{"compound": "MgHfNi2Bi2 (110) surface", "space_group": "I-42d, No. 122", "system": "6.5 Å slab", "method": "optB88-vdW", "remark": "doubtful: it includes the strain energy of another functional's geometry", "surface energy γ [J/m²]": 1.27}
{"compound": "In4AlN3P2 (11-20) surface", "space_group": "R3m, No. 160", "system": "7.3 Å slab", "method": "r2SCAN+rVV10", "electron affinity χ [eV]": 4.40}
{"compound": "Cs2CdAsH", "space_group": "P2_1/m, No. 11", "method": "hybrid DFT (HSE06)", "atomic volume [Å^3/atom]": 35.3}
{"compound": "MgTaRuCo", "space_group": "F-43m, No. 216", "system": "Rh-on-Co substitution, 1 out of 8", "method": "DFT (LDA)", "average DOS within approximately ±0.4 eV of the Fermi level [states/eV per atom]": 0.336}
{"compound": "BeZnGe2N4", "space_group": "Ama2, No. 40", "method": "vdW-DF2", "remark": "doubtful: it includes the strain energy of another functional's geometry", "enthalpy of formation [eV/atom]": -0.20}
{"compound": "TiPt4", "system": "(001) surface slab, thickness: approx. 14 Å, indexing: ordered cell, substitution: Ni for outermost Pt", "method": "OFR2", "average DOS within approximately ±0.2 eV of the Fermi level [states/eV per atom]": 0.913}
{"compound": "Ti4Ru (10-10) surface", "space_group": "R-3m, No. 166", "system": "8.9 Å slab", "method": "HSE03", "average DOS within approximately ±0.2 eV of the Fermi level [states/eV per atom]": 0.695}
{"compound": "La2AuIn8", "space_group": "P4/mmm, No. 123", "method": "HISS", "average DOS within approximately ±0.4 eV of the Fermi level [states/eV per atom]": 0.338}
{"compound": "TaSn (001) surface", "space_group": "P2_13, No. 198", "system": "13.5 Å slab", "method": "DFT (r2SCAN)", "mean distance to the closest neighbouring atom [angstrom]": 2.761, "slab thickness between the outermost nuclei [angstrom]": 12.31, "minimum nearest-neighbour distance [angstrom]": 2.680}
{"compound": "Nb2SC MAX phase (11-20) surface", "system": "8.2 Å slab", "method": "DFT (r2SCAN)", "average DOS within approximately ±0.2 eV of the Fermi level [states/eV per atom]": 0.485}
{"compound": "CaBi2O4 (001) surface", "space_group": "C2/m, No. 12", "system": "18.3 Å slab", "method": "DFT (r2SCAN)", "E_vac − E_VBM [eV]": 5.81}
{"compound": "TlPS3", "space_group": "Immm, No. 71", "lab value": "volume = 24.65 Å³/atom (diffraction)", "method": "DFT (PBEsol)", "atomic volume [Å^3/atom]": 23.6}
{"compound": "NaCl-type SrO", "system": "In-on-Sr substitution, 1 out of 16", "method": "DFT (PBEsol)", "remark": "doubtful", "total spin magnetic moment of the cell [Bohr magnetons]": 0.917, "largest local magnetic moment (spin contribution) [Bohr magnetons]": 0.273}
{"compound": "ordered Cd0.625Zn0.375Se", "space_group": "P3m1, No. 156", "system": "neutral Zn interstitial, 48-atom supercell, elemental reference states", "method": "rev-vdW-DF2", "remark": "doubtful: it includes the strain energy of another functional's geometry", "ΔE_f [eV]": 1.62}
{"compound": "chalcopyrite ZnGeSb2", "method": "DFT (LDA)", "calculated gap between the highest occupied and lowest unoccupied levels [eV]": 0.096}
{"compound": "ordered Sn0.75Ge0.25Te0.375Se0.625", "space_group": "I4/mmm, No. 139", "method": "DFT (LDA)", "calculated E_gap [eV]": 0.00}
{"compound": "NiTi (100) surface", "space_group": "Pnma, No. 62", "system": "10.2 Å slab", "method": "OFR2", "remark": "doubtful: it includes the strain energy of another functional's geometry", "surface energy γ [J/m²]": 2.33}
{"compound": "ordered CdSe0.5Te0.5", "space_group": "Pmm2, No. 25", "system": "neutral Te vacancy (site 1 of 3), cell size N_atoms = 24", "method": "DFT (r2SCAN)", "calculated widest DOS gap near the Fermi level E_F [eV]": 1.071, "calculated gap between the highest occupied and lowest unoccupied levels [eV]": 1.071}
{"compound": "In2Ga3PSb4", "space_group": "R3m", "system": "(11-20) surface, 6.5 Å film", "method": "DFT (PBEsol)", "E_vac − E_VBM [eV]": 4.79}
{"compound": "Ir2Si", "space_group": "Pnma, No. 62", "system": "Zn-on-Si substitution, 1 out of 8", "method": "r2SCAN+SOC", "average DOS within approximately ±0.4 eV of the Fermi level [states/eV per atom]": 0.462}
{"compound": "MgFeIr2", "space_group": "P4/mmm", "method": "MS1", "average DOS within approximately ±0.4 eV of the Fermi level [states/eV per atom]": 0.754, "largest local magnetic moment (spin contribution) [Bohr magnetons]": 2.454}
{"compound": "ScZn2Ga2 (100) surface", "space_group": "I4/mmm, No. 139", "system": "7.8 Å slab", "method": "OFR2", "remark": "doubtful: it includes the strain energy of another functional's geometry", "surface energy γ [J/m²]": 1.39}
{"compound": "Au4Ag", "space_group": "I4/m, No. 87", "method": "DFT (PBEsol)", "enthalpy of formation [eV/atom]": -0.03}
{"compound": "Ti3VO8", "space_group": "Immm", "system": "(010) surface, 9.7 Å film", "method": "DFT (r2SCAN)", "largest local magnetic moment (spin contribution) [Bohr magnetons]": 0.823}
{"compound": "ordered LaZn2Sn0.5Ge1.5", "space_group": "C222, No. 21", "method": "optPBE-vdW", "average DOS within approximately ±0.4 eV of the Fermi level [states/eV per atom]": 0.420}
{"compound": "Hf3Se (110) surface", "space_group": "Cmcm, No. 63", "system": "10.1 Å slab", "method": "r2SCAN+SOC", "average DOS within approximately ±0.2 eV of the Fermi level [states/eV per atom]": 0.858}
{"compound": "ordered Ba0.5Sr0.5Te", "space_group": "R3m, No. 160", "method": "PET-MAD-S 1.6 (machine-learned potential)", "isotropic shear modulus μ (Hill approximation) [GPa]": 17.40, "isotropic Young's modulus in the Voigt–Reuss–Hill (VRH) scheme [GPa]": 44.27, "c11 [GPa]": 50.19, "c12 [GPa]": 21.51, "c13 [GPa]": 20.92, "c33 [GPa]": 66.84}
{"compound": "Hf2ZnN", "space_group": "R-3m", "method": "DFT (PBEsol)", "elastic Debye temperature θ_D [K]": 360.8}
{"compound": "delafossite CuFeO2", "lab value": "ordered moment = 4.4 μB (for Fe, by neutron diffraction)", "method": "hybrid DFT (HSE06)", "largest local magnetic moment (spin contribution) [Bohr magnetons]": 4.212}
{"compound": "MgHg3Se2Te2", "space_group": "Cmm2", "system": "S substituting for Se, 1 in 8", "method": "DFT (PBEsol)", "calculated gap between the highest occupied and lowest unoccupied levels [eV]": 0.000}
{"compound": "Sr2PAt", "space_group": "R-3m, No. 166", "method": "DFT (PBEsol)", "c44 [GPa]": 18.45, "Voigt-Reuss-Hill Poisson ratio ν_VRH": 0.249, "polycrystalline P-wave velocity [km s⁻¹]": 3.346, "polycrystalline transverse sound velocity [km s⁻¹]": 1.935, "elastic Debye temperature θ_D [K]": 196.3}
{"compound": "Zr3RhPd2Al3 (10-10) surface", "space_group": "P-62m, No. 189", "system": "12.4 Å slab", "method": "BEEF-vdW", "remark": "doubtful: it includes the strain energy of another functional's geometry", "surface energy γ [J/m²]": 1.90}